Calculations on ZnMgCaSi₂ in I4̄m2 (on the lattice of CaAgZnSi2) with MACE-MPA-0 (machine-learned potential) yield a bulk modulus of 72 GPa.

Calculations on TiNi3 in Pmmn with PET-MAD-S 1.6 (machine-learned potential) yield a volume of 11 Å³/atom. Experiment gives TiNi3 (P63/mmc) a volume of 11.67 Å³/atom (diffraction).

Calculations on Al₅CuRh₄ in P4/mmm with r2SCAN meta-GGA yield a computed band gap of 0.0 eV.

Calculations on SnCd₄Te₅ in I4/mmm with r2SCAN meta-GGA yield a formation energy of -0.4 eV/atom.

Calculations on ordered BaSe₀.₈Te₀.₂ in I4/m with PET-OMAD-S+D3(BJ) (machine-learned potential) yield a formation energy of -2.0 eV/atom.

With r2SCAN meta-GGA, we obtain for RuNb₈ in I4/mmm a lattice constant a of 9.783 Å, a lattice constant c of 3.267 Å, a density of 8.967 g/cm³, a mean distance to the nearest neighbour of 2.795 Å, a shortest distance from Nb to its first shell of neighbours of 2.781 Å and a longest distance from Nb to its first shell of neighbours of 3.300 Å.

Calculations on C₂₃H₁₁F₅O₂S₂ in P1̄ (at 0.5 GPa) with sX-LDA yield a computed smallest direct gap of 1.781 eV.

With HSE06@PBE, we obtain for ordered Mg₀.₅Zn₀.₅O in C2/m a computed band gap of 4.0 eV. When Mg0.5Zn0.5O (alloy) is measured, the band gap is 4.5 eV (film, metastable solid solution).

Calculations on Y3PdCd2 in P-3m1 with PBEsol+DMFT yield a largest lasting moment of a d shell in the paramagnet of 0.011 μB, a largest instantaneous moment of a d shell of 0.732 μB and a mass enhancement of the quasiparticles of 1.003.

With OFR2, we obtain for CrKS₂O₈ in P3̄ (remark: doubtful) an electron effective mass of 6.62 m_e.

Calculations on calcite-type AlBO₃ with DFT-LDA yield a volume of 8 Å³/atom. As measured, AlBO3 (R-3c) has a volume of 7.91 Å³/atom (diffraction).

With r2SCAN meta-GGA, we obtain for PbPd₇As₂ in I4/mmm a lattice constant a of 4.075 Å, a lattice constant c of 20.29 Å, a density of 10.86 g/cm³ and a mean distance to the nearest neighbour of 2.580 Å.

With AM05, we obtain for wurtzite InSb a volume of 35 Å³/atom. Experiment gives InSb (F-43m) a volume of 33.85 Å³/atom (diffraction).

With DFT (PBEsol), we obtain for ordered AlP₀.₅As₀.₅ in R3̄m (on the lattice of Ga2PAs) a bulk modulus of 83 GPa.

With DFT (PBEsol), we obtain for Pd₂PuSi₂ in I4/mmm (+0.8% biaxial strain in the (110) plane) a lattice constant a of 4.017 Å, a lattice constant c of 10.33 Å, a density of 10.22 g/cm³, a mean distance to the nearest neighbour of 2.528 Å, a shortest distance from Si to its first shell of neighbours of 2.340 Å and a longest distance from Si to its first shell of neighbours of 2.455 Å.

Calculations on Ni12Ag3Sn in P4/mmm with MACE-MPA-0 (machine-learned potential) yield a formation energy of 0.1 eV/atom.